monoclinic GaInSeTe in Cm, two-dimensional (2D) nanosheet, 3 layers
functional: HSE06@PBE
theoretical minimum direct energy gap: 1.238 eV

InAlGa2O6 in Cm
functional: PBE
theoretical max. energy gap near EF: 2.123 eV
theoretical HOMO-LUMO energy gap ΔEHL: 2.123 eV

orthorhombic Re2YSiC in Cmcm
functional: PW91
near-Fermi-level density of states (DOS, window half-width ≈ 0.4 eV): 0.509 states/eV per atom

monoclinic SnZrSe4 in P2/m
functional: LDA
near-Fermi-level density of states (DOS, window half-width ≈ 0.2 eV): 0.264 states/eV per atom

trigonal Cd3S2Se in P3m1, As_S center (site 2 of 2), 1 in 8
functional: r2SCAN
substitution energy E_sub: 2.43 eV

MgSiP2 in Pna21, (010) surface, 4.0 Å film
functional: PBEsol
theoretical electronic band gap: 1.66 eV
experiment: bulk MgSiP2 (chalcopyrite, I-42d): band gap = 2.03 eV (298 K, pseudodirect, E perpendicular to c, photoconductivity)

tetragonal Ca3BN3 in P4/mmm, (110)-oriented surface, 7.6 Å film
functional: LDA
remark: doubtful: it includes the strain energy of another functional's geometry
surface formation energy: 0.79 J/m^2

NbAs in I41md, (100) surface, 3.4 Å film
functional: HSE06
theoretical electronic band gap: 0.17 eV
experiment: bulk NbAs (I41md): band gap = 0 eV (metallic, no gap)